Calculated properties

Formula; Space group; Case; Method; Remark; Result; observed
MgCd2Te3; No. 186; -; PET-OMAD-S+D3(BJ) (machine-learned potential); -; volume 33 Å³/atom; -
Pb2ZrHfO6; Cm; -; mBJ; -; computed minimum direct band gap 4.157 eV; -
In3GaN4; No. 6; under biaxial strain of -1% in the (010) plane; GFN1-xTB (tight binding); -; volume 16 Å³/atom; -
Cs2Sn2Br3I3; No. 65; uniaxial strain ∥ [100]: -1.5%, transverse dimensions constant; SevenNet-l3i5+D3(BJ) (machine-learned potential); -; "E_strain 1.327 meV atom⁻¹; uniaxial stress (tension positive) -0.688 GPa"; -
CdZn3S2Se2; No. 35; under biaxial strain of +0.8% in the (100) plane; Stillinger-Weber (force field); -; volume 23 Å³/atom; -
monoclinic Ba2BiTaO6; -; -; PBEsol; doubtful; orientationally averaged effective hole mass (harmonic average) 0.421 m_e; -
EuCo9Si2; No. 141; -; PBE+U; -; volume 12 Å³/atom; -
Ga4SeS3; -; nanosheet, uniaxial strain of -0.8% in the sheet plane, transverse to the shortest primitive vector; LDA; -; computed minimum direct band gap 2.567 eV; -
beta-Ti3Au; No. 223; under biaxial strain of +1.6% in the (001) plane; r2SCAN; -; "density of states within about 0.2 eV of the Fermi energy 0.938 states/eV per atom; E_strain 6.452 meV atom⁻¹; mean biaxial stress (tension positive) 4.346 GPa"; -
niobium dioxide (NbO2); No. 12; -4.5% uniaxial deformation along [001]; PBE; -; computed band-gap energy 0.0 eV; unstrained NbO2 (I41/a): band gap 0.88 eV
2H-copper indium oxide; No. 194; under biaxial strain of -3.6% in the (0001) plane; MACE-MPA-0 (machine-learned potential); without LO-TO splitting; highest phonon wavenumber at q = 0 (without LO–TO splitting) 648 cm-1; unstrained CuInO2 (3-layer polytype, R-3m): highest zone-centre phonon 678 cm⁻¹ (powder, Raman)
nonacobalt octasulfide (Co9S8); No. 225; under biaxial strain of -0.75% in the (110) plane; PBEsol; -; "density of states within about 0.4 eV of the Fermi energy 0.389 states/eV per atom; E_strain 1.315 meV atom⁻¹; mean biaxial stress (tension positive) -2.044 GPa"; -
CdZnS2; R3m; +1.12% shear strain between [11-20] and [1-100]; PBE; -; "average nearest-neighbor distance ⟨dNN⟩ 2.408 angstrom; shortest center-to-vertex distance in the Zn coordination polyhedron 2.346 angstrom; longest Zn bond length in the first coordination shell 2.429 angstrom"; -
zinc silicon nitride (ZnSiN2); No. 187; -; PET-OMAD-S (machine-learned potential); doubtful: it includes the strain energy of another functional's geometry; formation energy from the elements 0.3 eV atom⁻¹; -
Se3Cl2; No. 14; -; PBE+D3(BJ); doubtful; average electron effective mass 0.95 m_e; -
rhenium trioxide (ReO3); No. 182; under biaxial strain of -3% in the (0001) plane; MACE-MPA-0 (machine-learned potential); -; volume 11 Å³/atom; unstrained ReO3 (Pm-3m): volume 13.02 Å³/atom (diffraction)
GaAlP2; No. 156; -1.6% uniaxial deformation along [0001]; GFN1-xTB (tight binding); -; softest optical mode frequency at q = 0 (negative if unstable) 80.46 cm-1; -
InAlSbAs; No. 156; -; PET-OMAD-S (machine-learned potential); -; formation energy from the elements -0.2 eV atom⁻¹; -
TaNbC2; C2/m; R-3m order; PBEsol; -; "density of states within about 0.4 eV of the Fermi energy 0.326 states/eV per atom; energy difference ΔE with respect to the Cm ordered configuration -1.315 meV atom⁻¹"; -
AlN; P-6m2; -; r2SCAN; -; static k value 30; AlN (hexagonal, P63mc): static permittivity 8.5
scandium monotelluride (ScTe); No. 216; -; PET-OMAD-S (machine-learned potential); -; volume 33 Å³/atom; ScTe (P63/mmc): volume 24.71 Å³/atom (293 K, diffraction)
barium tin oxide (BaSnO3); No. 74; -; MACE-MPA-0 (machine-learned potential); -; volume 15 Å³/atom; BaSnO3 (Pm-3m): volume 13.87 Å³/atom (diffraction)
EuSiAs; No. 62; -; PBE+U; -; volume 27 Å³/atom; -
BaSrHf2O6; No. 123; under biaxial strain of -1% in the (100) plane; PBEsol; -; volume 14 Å³/atom; -
RuPd2NiSi8; No. 8; -; PET-OMat-S (machine-learned potential); -; "arithmetic mean of the Voigt and Reuss shear moduli 18.96 GPa; polycrystalline Young's modulus (Hill) 54.36 GPa; Voigt-Reuss-Hill Poisson ratio ν_VRH 0.434; vL (polycrystal) 5.454 km/s; transverse elastic wave velocity in the polycrystal 1.866 km/s; Debye temperature from elastic wave velocities 255.1 K"; -
MnCoNi; No. 156; under biaxial strain of -1.5% in the (0001) plane; PBEsol; -; out-of-plane strain normal to (0001) 0.637 %; -
NaYPd10; No. 191; -0.8% uniaxial deformation along [0001]; PBEsol; -; average transverse strain 0.261 %; -
SiSn; Pmma; -0.75% biaxial strain in the (001) plane; GFN1-xTB (tight binding); without LO-TO splitting; highest phonon wavenumber at q = 0 (without LO–TO splitting) 467 cm-1; -
Ta2WRu; No. 123; +1.5% uniaxial deformation along [110]; PET-OMat-S (machine-learned potential); -; volume 17 Å³/atom; -
SnSi5; P3m1; +1.2% biaxial strain in the (0001) plane; r2SCAN; -; computed band-gap energy 0.3 eV; -
CoNi2; No. 164; -; r²SCAN+rVV10; -; net magnetization 1.1 Bohr magnetons per atom; -
InGa2AlO6; No. 8; at 3 GPa; HSE06@PBE; -; computed band-gap energy 3.5 eV; -